r²SCAN gives MgBe2ZnSe2S2 in P2 a one-third of the trace of the high-frequency dielectric tensor of 5.120 and a directionally averaged long-wavelength refractive index of 2.263. rev-vdW-DF2 predicts that 3R-WSe2 in R3m ((0001) biaxial strain, ε = +1%) has a strain perpendicular to the (0001) plane of -0.685 %. PBEsol predicts that Ag2InSnSb2 in R3m (-2.25% uniaxial strain along [0001], other dimensions held) has a lowest optical-branch frequency at the BZ center (negative for an imaginary mode) of 35.24 cm⁻¹. PBEsol gives V4FeCo5Al2 in I4/mmm a bulk elastic modulus of 211 GPa. HSE06 gives Cu2HgIn2Se4S in Cm an E_form of -0.53 eV per atom. r²SCAN predicts that VAs2 in C2/m has a calculated band gap E_g of 0.00 eV. BEEF-vdW predicts that Co2NiAl in P4/mmm (at 12 GPa) has an atomic volume of 10.9 Å^3/atom. r2SCAN+rVV10 predicts that SnBi4S7 in P-3m1 has an a of 4.027 angstrom, a cell parameter along the c axis of 22.06 angstrom, a theoretical density of 6.319 g/cm^3 and a mean nearest-neighbour distance of 2.784 angstrom. AM05 predicts that MnCoRuSn in Pmmm (remark: doubtful: it includes the strain energy of another functional's geometry) has an energy relative to the composition-weighted average of MnCo2Sn and MnRu2Sn in their P4/mmm forms of 44.29 meV atom⁻¹. WC predicts that NiPtAs2 in P-3m1 has an average DOS within approximately ±0.2 eV of the Fermi level of 0.556 states/eV per atom and a ⟨v_F⟩ of 5.802 10⁵ m/s. optB88-vdW predicts that MgSrCu2 in P6_3/mmc (remark: doubtful: it includes the strain energy of another functional's geometry) has an E_form of -0.14 eV per atom. RPA@r2SCAN predicts that RuRhP in F-43m has an E_form of -0.46 eV per atom. BLYP gives Na3HgF6 in R3 an E_form of -2.47 eV per atom. r²SCAN predicts that CsLiZrF6 in P312 has a lowest optical-branch frequency at the BZ center (negative for an imaginary mode) of 47.97 cm⁻¹, a one-third of the trace of the high-frequency dielectric tensor of 1.991, a directionally averaged long-wavelength refractive index of 1.411 and a Δn (n_e − n_o) of -0.002. MACE-MPA-0 (machine-learned potential) predicts that Hf3ZrCN2 in I4mm has a bulk elastic modulus of 218 GPa. WC gives AuBiS2 in R-3m ((0001) biaxial strain, ε = +0.75%) a lowest optical-branch frequency at the BZ center (negative for an imaginary mode) of 42.54 cm⁻¹. PBEsol gives MgBe3Se4 in P6_3mc a one-third of the trace of the high-frequency dielectric tensor of 5.797, a mean κ_lat (T = 300 K) of 20.67 W m⁻¹ K⁻¹, a κ_L (⊥ c, 300 K) of 19.45 W m⁻¹ K⁻¹, a c-axis κ_lat at room temperature of 23.13 W m⁻¹ K⁻¹, an average lattice thermal conductivity of the isotopically pure crystal at room temperature of 23.02 W m⁻¹ K⁻¹ and a directionally averaged long-wavelength refractive index of 2.408. r2SCAN+SOC predicts that Fr2MnCl6 in Fm-3m (remark: doubtful) has a hole effective mass (harmonic mean over directions) of 3.411 m₀. PBEsol gives Cr2MoVN4 in P3m1 a bulk elastic modulus of 369 GPa. LDA gives cubic LaAlO3 in Pm-3m an atomic volume of 10.5 Å^3/atom. In the lab, LaAlO3 (Pm-3m) shows a volume of 11.11 Å³/atom (diffraction). r²SCAN gives ScAuCu in Cmcm (on the lattice of ScNiCu) a mean nearest-neighbour distance of 2.543 angstrom and an average Au-site bond length (11 nearest neighbors) of 2.683 angstrom. PBEsol predicts that GaAlPBi in Pmm2 has an atomic volume of 25.5 Å^3/atom. r2SCAN+SOC predicts that cubic Pt3Al (uniaxially strained by -1.5% along [111]) has a calculated band gap E_g of 0.00 eV. HSE06 gives Ta3Mo in Cmcm (in the unit cell of V3Mo) an average DOS within approximately ±0.2 eV of the Fermi level of 0.697 states/eV per atom. HSE06 gives NiCuGa2 in I-4m2 an E_form of -0.23 eV per atom. r²SCAN gives CaInAlCl2F4 in C2 an average electron effective mass of 1.52 m₀. PBEsol predicts that La2Pd3NiAl2 in P3m1 has an elastic stiffness constant C33 of 112.4 GPa, an elastic stiffness constant C44 of 28.39 GPa, an isotropic Poisson ratio (VRH) of 0.333, a longitudinal sound velocity v_l (polycrystalline) of 4.267 km s⁻¹, a polycrystalline transverse sound velocity of 2.133 km s⁻¹ and an elastic-constant Debye temperature T_D of 264.3 K. r²SCAN predicts that Ru2AgCu3 in Amm2 (remark: without LO-TO splitting) has an ω_max(Γ) of 230 cm⁻¹. rMS-RPBEl gives L12 NbRu3 ((111) biaxial strain, ε = -1.6%) an average DOS within approximately ±0.2 eV of the Fermi level of 1.021 states/eV per atom, a ⟨v_F⟩ of 5.140 10⁵ m/s, a total energy per atom referenced to zero strain of 15.26 meV atom⁻¹ and an average in-plane stress (tensile positive) of -10.57 GPa. PBEsol predicts that SrCu3O4 in Cmmm (uniaxially strained by -1.5% along [010]) has a magnetization M of 0.04 μB per atom. PBEsol predicts that Ca2AuGa3 in Cm (uniaxially strained by -0.8% along [001]) has an atomic volume of 20.5 Å^3/atom. PBEsol predicts that HfPdZn2 in F-43m has an E_form of -0.43 eV per atom.